DFT results

At the PET-OMat-S (machine-learned potential) level, rhombohedral MgAl (space group R-3m, #166) (uniaxially strained by -3% along [1-100]) shows a cell volume per atom of 19.2 Å³ per atom.
According to DFT-PBE, tetragonal LaOCl (space group P4/nmm) has a static dielectric constant ε_0 of 17.8. In experiments on LaOCl (P4/nmm), the static permittivity is 10.8 (nanostructure, along c).
At the DFT-PBEsol level, B2 cobalt monosilicide shows a net spin moment of 0.24 μB per atom.
At the PBE+D3(BJ) level, Cu2SbBr (space group P3m1) shows a density of electronic states g(E) within roughly 0.4 eV on either side of the Fermi level of 0.420 states/eV per atom.
According to PBE+D3(BJ), orthorhombic antimony trioxide (Sb2O3) (space group Fdd2, #43) has a G_H of 4.52 GPa and a Hill-averaged Young's modulus of 11.80 GPa.
At the rev-vdW-DF2 level, hexagonal ordered W0.25Mo0.75S2 (space group P-6m2, #187) shows a direction-averaged hole mass m_h (harmonic mean) of 0.785 m0.
At the vdW-DF-cx level, cubic cesium lead bromide shows an enthalpy of formation of -1.65 eV per atom.
According to SevenNet-0 (machine-learned potential), AlPO4 (space group P21) has a cell volume per atom of 16.3 Å³ per atom. Experiment gives AlPO4 (P3121) a volume of 12.89 Å³/atom (diffraction).
According to DFT (LDA), delta2-molybdenum mononitride (uniaxially strained by +1% along [1-100]) has a density of electronic states g(E) within roughly 0.2 eV on either side of the Fermi level of 0.456 states/eV per atom, an average Fermi velocity of 7.027 10⁵ m/s, an elastic strain energy of 1.377 meV/atom and a stress along the uniaxial loading direction (positive for tension) of 5.045 GPa.
According to DFT-PBEsol, hexagonal Co6ZrSiGe5 (space group P6mm, #183) (biaxially strained by -1.5% in the (0001) plane) (remark: doubtful: the average over energy may be far from the value at the Fermi level itself, and can even change the other way) has a density of electronic states g(E) within roughly 0.4 eV on either side of the Fermi level of 0.689 states/eV per atom.
At the DFT (LDA) level, cubic Ba4Zr3SnO12 (space group Im-3m, #229) shows an electron effective mass of 0.62 m0.
At the DFT-PBEsol level, orthorhombic ordered Si0.5Ge0.5 (space group Imm2, #44) (biaxially strained by +0.5% in the (010) plane) shows an a of 3.942 Å, a lattice constant b of 3.915 Å, a unit-cell edge length c of 27.76 Å, a theoretical density of 3.904 g/cm³, a mean NN distance of 2.396 Å and a minimum distance from Si to its nearest neighbors of 2.375 Å.